DFT results

When orthorhombic In1 Ir6 Zr5 [#71] is calculated with DFT (r2SCAN), the enthalpy of formation is -0.8 eV per atom. We ran DFT (r2SCAN) on cubic Hf1 Ti1 V4 [#216] and found that its plasma frequency ωp is 1.98 eV, its RMS Fermi velocity is 1.38 ×10⁵ m/s and its bulk resistivity × electron mean free path is 19.0 ×10⁻¹⁶ Ω m². We ran DFT (r2SCAN) on DyPdZn [P-62m] and found that its resistivity–mean free path product along the worst axis is 20.2 ×10⁻¹⁶ Ω m². We ran r2SCAN shifted to the HSE06 gap + spin-orbit coupling on trigonal Cs3 O8 S2 Tl1 [#164] and found that its ordinary refractive index at 589 nm is 1.68 and its refractive index along the c axis at 589 nm is 1.69. We ran r2SCAN + spin-orbit coupling on TaV3Se8 [P-6m2] and found that its magnetocrystalline anisotropy K is -3.95 MJ/m³, its magnetocrystalline anisotropy energy is -1.6 meV per magnetic atom and its magnetic polarization J (spin only) is 0.08 T. When ZrMnNi6 [P4/mmm] is calculated with DFT (r2SCAN), the m(Zr) is -0.09 Bohr magnetons and the m(Mn) is 3.71 Bohr magnetons. When triclinic C10H7Br2NO2 [#2] is calculated with r2SCAN+rVV10, the atomic volume is 12 Å³/atom. Experiment gives C10H7Br2NO2 (P-1) a volume of 11.87 Å³/atom (120 K, diffraction). We ran DFT (r2SCAN) on hexagonal Mg3 Ni1 Rh2 Zn3 [#189] and found that its abs. cross section per particle volume (small sphere in water, 400–700 nm) is 17 μm²/μm³ and its abs. cross section per particle volume (small sphere in water, 700–1350 nm) is 4.4 μm²/μm³. We ran r2SCAN+U on thulium nickelate perovskite [#14] and found that its mean atoms-in-molecules (AIM) basin volume for Tm is 11.5 Å3, its mean atoms-in-molecules (AIM) basin volume for Ni is 7.3 Å3 and its mean atoms-in-molecules (AIM) basin volume for O is 10.8 Å3. When YCu10Zn2 [Fmmm] is calculated with DFT (r2SCAN), the reflectance (λ = 450 nm) is 59 %, the reflectance (λ = 550 nm) is 63 %, the reflectance (λ = 633 nm) is 76 % and the reflectance (λ = 650 nm) is 77 %. When rhombohedral As3 K1 O12 Zr2 [#167] is calculated with hybrid DFT (HSE06), the calculated Eg is 6.3 eV. When C9H10Br2N2O3 [P-1] is calculated with r2SCAN+rVV10 shifted to the HSE06 gap, the real part of the refractive index at 589 nm with the electric field 33° off the a axis is 1.57, the principal refractive index at 589 nm (60° from b) is 1.82 and the principal refractive index at 589 nm (30° from b) is 1.92. When triclinic C26H34Cl4NOPPd [#1] is calculated with r2SCAN + spin-orbit coupling, the valence-band spin-splitting energy is 13 meV, the valence-band spin-splitting coefficient α is 0.08 eV Å and the conduction band spin-splitting energy is 0.00 meV. We ran DFT (r2SCAN) on tetragonal In1 Pd12 Zn3 [#123] and found that its reflectance (λ = 450 nm) is 59 %, its reflectance (λ = 550 nm) is 63 %, its reflectance (λ = 633 nm) is 63 % and its reflectance (λ = 650 nm) is 63 %. When cubic Ga6 Hf4 Pd7 [#229] is calculated with DFT (r2SCAN), the number of 5d electrons per hafnium atom in filled states is 2.9, the occupied Hf 5d band centre relative to EF is -2.74 eV, the number of 4d electrons per palladium atom in filled states is 9.1, the occupied Pd 4d band centre relative to EF is -4.02 eV, the number of 4s electrons per gallium atom in filled states is 1.1 and the occupied Ga 4s band centre relative to EF is -7.07 eV. We ran DFT (r2SCAN) on triclinic Ca2 Ge2 O10 Ti1 Zr1 [#2] and found that its modulus of rigidity (G) is 63.2 GPa, its elastic modulus (E) is 161 GPa, its Poisson's ratio is 0.27, its ρ_calc is 4.31 g/cm³, its K is 112 GPa and its universal anisotropy index (5G_V/GR + KV/KR − 6) is 0.94.